Within SCAN, O$_{10}$SSeSn$_{2}$ (C2, monoclinic) (external pressure of 6 GPa) is found to have a theoretical E$_{g}$ (direct) of 3.216 eV.
Within r2SCAN+D3(BJ), C12H8AuN5O3 (C2, No. 5) is found to have a shortest C–neighbor distance in the first coordination shell of 1.081 Å and a longest C–neighbour distance in the first coordination sphere of 1.421 Å.
Within PET-OMat-S (machine-learned potential), Ga6AsP5 (C222) (-0.8% uniaxial strain along [010]) is found to have an average volume per atom of 21.3 A^3/atom.
Within rVV10, C$_{6}$Cl$_{6}$ (P2$_{1}$/c, monoclinic) ((100)-plane biaxial strain: -0.5%) is found to have a hole eff. mass (directional harmonic avg.) of 3.108 m_e, a ΔE vs. the undeformed cell of 0.081 meV per atom and an avg. in-plane stress (+ = tension) of -0.115 GPa.
Within PET-OMat-S (machine-learned potential), Bi$_{2}$SnTi$_{6}$ (P$\bar{6}$2m, hexagonal) is found to have a lowest zone-center optical phonon frequency (negative if imaginary) of 63.53 cm^-1.
C$_{3}$MoTaTi (P3m1, trigonal) (external pressure of 16 GPa) was studied in vdW-DF3-opt2, where its average volume per atom equals 10.0 A^3/atom.
tetragonal EuCo4P3 (P4/mmm) ((001) biaxial strain, ε = -2%) was studied in GGA-PBEsol, where its DOS within ~0.2 eV of E$_{F}$ equals 0.540 states/eV per atom, its spin polarisation of the electronic states near the Fermi level equals 22.70 %, its largest single-site spin moment (m$_{max}$) equals 6.671 μ_B, its ΔE vs. the undeformed cell equals 10.09 meV per atom and its avg. in-plane stress (+ = tension) equals -6.347 GPa.
L12 Ni$_{3}$Ti (Pm$\bar{3}$m, cubic) was studied in r²SCAN, where its ρ$_{calc}$ equals 8.145 g/cm^3, its average nearest-neighbor distance ⟨d$_{NN}$⟩ equals 2.527 Å, its a-axis lattice constant equals 3.574 Å and its shortest Ni nearest-neighbor distance equals 2.527 Å.
Within SevenNet-0 (machine-learned potential), Mg2Pb3Se3S2 (Imm2) (-0.75% uniaxial strain along [100]) is found to have an average volume per atom of 25.3 A^3/atom.
Within SOGGA, W2MnPtNi2 (P4mm) (+0.8% biaxial strain in the (100) plane) is found to have a theoretical energy gap of 0.00 eV.
Within HSE, IrMo$_{2}$O$_{6}$ (P$\bar{3}$m1, trigonal) (external pressure of 2.5 GPa) (remark: not the ground state) is found to have a net magnetization of 0.43 μB per atom.
cubic GeTe (Fm$\bar{3}$m, cubic) (external pressure of 4 GPa) was studied in HSE (remark: doubtful: the result may have an error that comes from the set-up or the analysis), where its theoretical E$_{g}$ (direct) equals 0.290 eV.
Within DFT-LDA, Ag$_{7}$Au$_{2}$ (I4/mmm, tetragonal) (remark: doubtful) is found to have a DOS within ~0.2 eV of E$_{F}$ of 0.232 states/eV per atom.
Ca$_{5}$S$_{4}$Se (C2/m, monoclinic) (+1.5% [001]/[010] shear strain) was studied in GGA-PBEsol (remark: doubtful), where its electron band mass equals 0.39 m_e.
Within TASK, Co$_{2}$Fe$_{9}$Ni (P4/mmm, tetragonal) is found to have a net magnetization of 2.49 μB per atom.
Within rev-vdW-DF2, MnN$_{2}$S$_{2}$ (P$\bar{3}$m1, trigonal) is found to have an average volume per atom of 18.4 A^3/atom.
Within GGA-PBEsol, NbVO4 (Pmn21) is found to have a lowest zone-center optical phonon frequency (negative if imaginary) of 38.27 cm^-1.
BCoMgPt$_{2}$ (P4/mmm, tetragonal) was studied in PET-OMat-S (machine-learned potential) (remark: without LO-TO splitting), where its highest-frequency Γ mode without LO–TO splitting equals 604 cm^-1.
Within GGA-PBEsol, Ir$_{8}$Mn (I4/mmm, tetragonal) is found to have a net magnetization of 0.13 μB per atom.
Within WC, Ag$_{7}$LuO$_{12}$ (Im$\bar{3}$, cubic) (remark: doubtful: it includes the strain energy of another functional's geometry) is found to have a heat of formation of -0.52 eV per atom.
Within GGA-PBEsol, FePt2Ni (P2/m) is found to have a heat of formation of -0.11 eV per atom.
Within HSE, NO$_{2}$ScTi (Imma, orthorhombic) is found to have an a-axis lattice constant of 5.311 Å, a b-axis lattice constant of 7.613 Å, a cell length c of 5.232 Å, a ρ$_{calc}$ of 4.358 g/cm^3 and an average nearest-neighbor distance ⟨d$_{NN}$⟩ of 1.989 Å.
Within HISS, Al$_{5}$CoNiTi$_{4}$ (Pm, monoclinic) ((010)-plane biaxial strain: -1%) is found to have a DOS within ~0.4 eV of E$_{F}$ of 0.329 states/eV per atom, a ΔE vs. the undeformed cell of 2.716 meV per atom and an avg. in-plane stress (+ = tension) of -2.980 GPa.
Within MACE-MPA-0 (machine-learned potential), SZn (P6$_{3}$mc, hexagonal) (external pressure of 2.5 GPa) is found to have an average volume per atom of 19.6 A^3/atom. Experiment gives SZn (16-layer polytype, P63mc) at ambient pressure a volume of 19.78 Å³/atom (diffraction).
Within r2SCAN+D3(BJ), S$_{2}$Se$_{4}$TaZr$_{2}$ (P3m1, trigonal) (in the TaMo$_{2}$S$_{2}$Se$_{4}$ lattice) is found to have a DOS within ~0.2 eV of E$_{F}$ of 0.419 states/eV per atom.
Within GGA-PBEsol, wolframite-type O$_{4}$ScTa (P2/c, monoclinic) ([010] axis strained uniaxially by +1.2%) is found to have an average volume per atom of 11.7 A^3/atom.
FeIrSi$_{2}$Y (I$\bar{4}$m2, tetragonal) was studied in MACE-MPA-0 (machine-learned potential), where its G$_{VRH}$ equals 83.98 GPa, its Young's modulus E in the Hill approximation equals 213.9 GPa, its elastic constant C$_{11}$ equals 260.1 GPa, its elastic constant C$_{12}$ equals 96.26 GPa, its elastic constant C$_{13}$ equals 110.4 GPa and its elastic constant C$_{33}$ equals 262.5 GPa.
β-oxygen (O) was studied in r2SCAN+D3(BJ) (remark: doubtful), where its average volume per atom equals 17.4 A^3/atom.
Within r²SCAN, MgCd4O5 (I4/m) (-1% uniaxial strain along [100]) is found to have a ΔE vs. the undeformed cell of 0.641 meV per atom and a uniaxial tensile stress (negative in compression) of -1.556 GPa.
Within SevenNet-l3i5 (machine-learned potential), CdMg$_{4}$S$_{6}$Zn (P2/m, monoclinic) is found to have a G$_{VRH}$ of 27.50 GPa, a Young's modulus E in the Hill approximation of 73.28 GPa, a ν$_{VRH}$ of 0.333, a polycrystalline longitudinal elastic wave velocity v$_{l}$ of 5.566 km/s, an isotropic aggregate V$_{S}$ of 2.788 km/s and a Debye characteristic temperature from elastic data of 353.4 K.
C$_{6}$H$_{10}$N$_{2}$O$_{4}$ (Ibam, orthorhombic) (external pressure of 3 GPa) was studied in HSE06+D3(BJ), where its theoretical E$_{g}$ (direct) equals 2.415 eV.
Au$_{6}$GeRb$_{2}$Sn (R3m, rhombohedral) was studied in r²SCAN, where its photon energy at which the absorption coefficient reaches 10 μm⁻¹ equals 0.912 eV, its reflectance (589 nm) equals 43.87 %, its refractive index at 589 nm equals 2.900, its absorption index k at 589 nm equals 2.336 and its absorption index k at 193 nm equals 1.416.